Computed values

crystal	space group	case	observed	functional	remark	result
BaZnSi	No. 194	-	-	DFT-r2SCAN	-	product of resistivity and electron mean free path along the c direction 114.8 10⁻¹⁶ Ω m²
TiZr₂S₆	No. 12	-	-	DFT (LDA)	-	volume per atom 19.8 Å^3/atom
ordered Pd₃Te₁.₅Se₀.₅	No. 146	-	-	DFT-HSE06	-	mean density of states in a window of roughly ±0.2 eV centred on EF 0.259 states/eV per atom
Rb3CuI2	Immm	-	-	PET-MAD-S 1.6 (machine-learned potential)	-	K0 9 GPa
NaMg₂InS₄	No. 121	-	-	DFT-PBEsol	-	calculated bandgap energy 2.60 eV
Ca₂AuP	No. 225	-	-	DFT-PBEsol	-	K0 61 GPa
ordered Sn₀.₄Si₀.₂Ge₀.₄	No. 160	-	-	PET-OMat-S (machine-learned potential)	-	formation enthalpy 0.11 eV per atom
SnGe	Pmna	+2% uniaxial strain along [010], other dimensions held	-	MS-B86bl	-	mean density of states in a window of roughly ±0.2 eV centred on EF 0.094 states/eV per atom
Ca₂BiBr	No. 166	+1% uniaxial strain along [0001]	-	r2SCAN+SOC	-	calculated minimum vertical band gap 0.554 eV
CrNi	No. 123	-	-	MS2	-	formation enthalpy 0.16 eV per atom
ScAgPdIn	No. 216	-	-	DFT-r2SCAN	-	ρ_calc 8.516 g/cm^3; mean nearest-neighbor separation 2.872 Å; unit-cell edge length a 6.632 Å; average of the 12 shortest interatomic distances from the Ag site 3.020 Å
B19 TiPt	-	-2% biaxial strain in the (001) plane	TiPt (Pmma): a = 4.592, b = 2.761, c = 4.838 Å (powder, on the paper's own axes)	DFT-r2SCAN	-	unit-cell edge length a 4.510 Å; unit-cell parameter b 2.705 Å; unit-cell edge length c 4.929 Å; ρ_calc 13.42 g/cm^3; mean nearest-neighbor separation 2.694 Å; shortest Ti–X distance (X in the first shell) 2.694 Å
MgHg₂Zn₃Te₆	No. 156	-3.6% uniaxial strain along [0001], other dimensions held	-	DFT-HSE06	without LO-TO splitting	maximum zone-center phonon frequency (no LO-TO splitting) 288 cm⁻¹
1T-tantalum(IV) sulfide	-	+1.2% biaxial strain in the (0001) plane	-	r2SCAN+D3(BJ)	-	lowest zone-center optical phonon frequency (negative if imaginary) 215.0 cm⁻¹
ordered Cd₀.₂₅Mg₀.₇₅O	No. 115	-	-	TPSS	doubtful: it includes the strain energy of another functional's geometry	formation enthalpy -2.24 eV per atom
ordered Ba₀.₇₅Ca₀.₂₅Se	No. 123	-	-	PET-OMat-S (machine-learned potential)	-	formation enthalpy -1.99 eV per atom
TaNb2V2N5	P3m1	-	-	SevenNet-l3i5 (machine-learned potential)	-	single-crystal elastic constant C44 16.62 GPa; polycrystalline Poisson's ratio ν (Hill average) 0.386; vL (polycrystal) 6.556 km/s; transverse sound velocity vt of the polycrystalline aggregate 2.825 km/s; Debye characteristic temperature from elastic data 434.6 K
BaBi₂O₄	No. 12	at 3 GPa	-	rVV10	-	lowest zone-center optical phonon frequency (negative if imaginary) 44.03 cm⁻¹
Y₃ScC₂Se₂	No. 156	-	-	DFT-HSE06	doubtful: it includes the strain energy of another functional's geometry	formation enthalpy -1.36 eV per atom
MgCd5Se2Te4	P3m1	-	-	AM05	-	mh* (harmonic average over directions) 0.219 m0
Ca₃GaO	No. 221	-	-	DFT-HSE06	-	volume per atom 22.1 Å^3/atom
MgHfIrGa	F-43m	-	-	DFT-HSE06	-	mean density of states in a window of roughly ±0.2 eV centred on EF 0.318 states/eV per atom; mean carrier speed at the Fermi energy 5.371 10⁵ m/s
CdO	R3m	-	CdO (Fm-3m): optical gap 2.3 eV (undoped)	DFT-HSE06	-	calculated bandgap energy 1.05 eV
PtRhAl₂	No. 139	-	-	PET-OMat-S (machine-learned potential)	-	lowest zone-center optical phonon frequency (negative if imaginary) 59.92 cm⁻¹
Ga₂O₃ (gallia)	No. 160	-1.5% biaxial strain in the (0001) plane	-	DFT-PBEsol	-	total energy per atom referenced to zero strain 7.432 meV/atom; ⟨σ∥⟩ (tension positive) -7.683 GPa
Ti₃Co₂Cu	No. 123	+3% biaxial strain in the (001) plane	-	DFT-r2SCAN	doubtful	unit-cell edge length a 3.105 Å; unit-cell edge length c 8.774 Å; ρ_calc 6.380 g/cm^3; mean nearest-neighbor separation 2.626 Å; shortest Co–X distance (X in the first shell) 2.614 Å; distance from cobalt to the furthest atom in its first coordination sphere 2.645 Å
Ge₅Sn	No. 156	-	-	DFT-HSE06	-	calculated bandgap energy 0.00 eV
Zn₃Cd₂In₂S₈	No. 22	-1.2% biaxial strain in the (001) plane	-	DFT-PBEsol	-	lowest zone-center optical phonon frequency (negative if imaginary) 40.55 cm⁻¹
YTlSe₂	No. 194	+1% biaxial strain in the (0001) plane	-	DFT-PBEsol	-	static dielectric constant κ 21.9
TaVPt6	Cmmm	-	-	HSE12s	-	calculated bandgap energy 0.00 eV
ordered BeS₀.₅Te₀.₅	No. 122	-	-	DFT-r2SCAN	without LO-TO splitting	maximum zone-center phonon frequency (no LO-TO splitting) 590 cm⁻¹
YWO₄	No. 65	-	-	DFT (LDA)	-	formation enthalpy -2.98 eV per atom